Within HSE06 hybrid DFT, ordered InSb$_{0.5}$P$_{0.5}$ (space group I$\bar{4}$2d) is found to have a calculated minimum direct band gap of 0.68 eV.

La2TaNb(PO4)4(SO4)2 (space group P1) was studied in HSE06 hybrid DFT, where its calculated minimum direct band gap equals 4.22 eV, its calculated E$_{gap}$ with SO coupling equals 4.21 eV, its crystallographic density D$_{x}$ equals 3.46 g/cm³ and its decomposition energy ΔE$_{d}$ (compound minus competing phases) equals 58 meV/atom.

Cd$_{4}$Al$_{6}$O$_{12}$Te (space group I$\bar{4}$3m) was studied in HSE06 hybrid DFT, where its calculated minimum direct band gap equals 3.94 eV.

Within HSE06 hybrid DFT, Na$_{3}$SiO$_{3}$(NH$_{2}$) (space group P$\bar{1}$) is found to have a calculated minimum direct band gap of 5.43 eV.

La$_{2}$MgGeO$_{6}$ (space group P2$_{1}$/c) was studied in HSE06 hybrid DFT, where its calculated minimum direct band gap equals 6.09 eV, its crystallographic density D$_{x}$ equals 6.67 g/cm³ and its decomposition energy ΔE$_{d}$ (compound minus competing phases) equals 2 meV/atom.

Within HSE06 hybrid DFT, CdGaPS (space group R3m) is found to have a calculated minimum direct band gap of 2.10 eV, a crystallographic density D$_{x}$ of 4.50 g/cm³ and a decomposition energy ΔE$_{d}$ (compound minus competing phases) of 41 meV/atom.

Tl$_{2}$Mn$_{3}$F$_{8}$ (space group Cmmm) was studied in r²SCAN+U, where its calculated minimum direct band gap equals 3.28 eV and its calculated E$_{gap}$ with SO coupling equals 2.94 eV.

Within HSE06 hybrid DFT, (NH4)2TiCl6 (space group Fm-3m) is found to have a calculated minimum direct band gap of 3.39 eV.

Within r²SCANh, chalcopyrite CuBS$_{2}$ is found to have a calculated minimum direct band gap of 2.60 eV, a crystallographic density D$_{x}$ of 4.09 g/cm³ and a decomposition energy ΔE$_{d}$ (compound minus competing phases) of -47 meV/atom. As measured, it has a band gap of 3.61 eV (powder, UV-Vis diffuse reflectance).

orthorhombic MgGeN2 (space group Pna21) was studied in HSE06 hybrid DFT, where its calculated minimum direct band gap equals 4.14 eV. Experimentally, MgGeN2 (Pna21) has a band gap of 4.28 eV (film, optical transmittance).

KCaSb (space group P4/nmm) was studied in HSE06 hybrid DFT, where its calculated minimum direct band gap equals 2.34 eV and its calculated E$_{gap}$ with SO coupling equals 2.14 eV.

Na2ReO3 (space group C2/m) was studied in HSE06 hybrid DFT, where its calculated minimum direct band gap equals 3.18 eV.

Within HSE06 hybrid DFT, InAlO3 (space group P63/mmc) is found to have a calculated minimum direct band gap of 4.39 eV and a calculated E$_{gap}$ with SO coupling of 4.06 eV.

Within HSE06 hybrid DFT, B$_{2}$CS (space group I$\bar{4}$2d) is found to have a calculated minimum direct band gap of 2.21 eV.

Within HSE06 hybrid DFT, MnAu3(IO3)6 (space group P-1) is found to have a calculated minimum direct band gap of 1.50 eV.

Within r2SCAN meta-GGA, coesite (SiO$_{2}$) (space group C2/c) is found to have a calculated minimum direct band gap of 6.72 eV. In the lab, SiO2 (P42/mnm) shows an optical gap of 8.75 eV (single crystal, 290 K, optical absorption threshold).

Within HSE06 hybrid DFT, GeP (space group P6$_{3}$/mmc) is found to have a calculated minimum direct band gap of 2.08 eV and a calculated E$_{gap}$ with SO coupling of 0.88 eV. When GeP (C2/m) is measured, the band gap is 0.9 eV.

Ba2HoCu2CoO7 (space group #26) was studied in r²SCAN+U (remark: 4f levels left out), where its calculated minimum direct band gap equals 0.43 eV.

Ba$_{3}$RuO$_{7}$ (space group P4/mbm) was studied in HSE06 hybrid DFT, where its calculated minimum direct band gap equals 0.50 eV.

Li2B2Se5 (space group Cmcm) was studied in HSE06 hybrid DFT, where its calculated minimum direct band gap equals 2.76 eV and its calculated E$_{gap}$ with SO coupling equals 2.76 eV.

HfTeSe$_{4}$ (space group P2/m) was studied in HSE06 hybrid DFT, where its calculated minimum direct band gap equals 1.13 eV.

Within HSE06 hybrid DFT, Sr$_{3}$WO$_{6}$ (space group P2$_{1}$/c) is found to have a calculated minimum direct band gap of 4.74 eV and a calculated E$_{gap}$ with SO coupling of 4.50 eV.

Within HSE06 hybrid DFT, PbMgO$_{3}$ (space group R3c) is found to have a calculated minimum direct band gap of 2.10 eV.

La$_{2}$MoO$_{6}$ (space group I$\bar{4}$2m) was studied in HSE06 hybrid DFT, where its calculated minimum direct band gap equals 5.15 eV. Experiment gives it a band gap of 3.65 eV (powder, absorption edge from reflection spectrum).

Within HSE06 hybrid DFT, Ag$_{8}$RuSb$_{7}$S$_{8}$ (space group P1) is found to have a calculated minimum direct band gap of 0.98 eV.

Within HSE06 hybrid DFT, orthorhombic Sr$_{2}$Si (space group Pnma) is found to have a calculated minimum direct band gap of 0.79 eV and a calculated E$_{gap}$ with SO coupling of 0.79 eV.

Bi$_{3}$SbS$_{6}$ (space group P2$_{1}$/m) was studied in HSE06 hybrid DFT, where its calculated minimum direct band gap equals 1.88 eV and its calculated E$_{gap}$ with SO coupling equals 1.43 eV.

Within HSE06 hybrid DFT, Zn3SeS2 (space group Cc) is found to have a calculated minimum direct band gap of 2.99 eV and a calculated E$_{gap}$ with SO coupling of 2.92 eV.

Within HSE06 hybrid DFT, CuAlTeS (space group I2$_{1}$2$_{1}$2$_{1}$) is found to have a calculated minimum direct band gap of 1.77 eV.

Rb2Cr2O7 (space group C2/c) was studied in HSE06 hybrid DFT, where its calculated minimum direct band gap equals 4.32 eV.

Within HSE06 hybrid DFT, Mg$_{3}$MnTe$_{4}$ (space group Pmn2$_{1}$) is found to have a calculated minimum direct band gap of 3.28 eV and a calculated E$_{gap}$ with SO coupling of 3.11 eV.

Sn$_{4}$SI$_{6}$ (space group C2/m) was studied in HSE06 hybrid DFT, where its calculated minimum direct band gap equals 1.83 eV.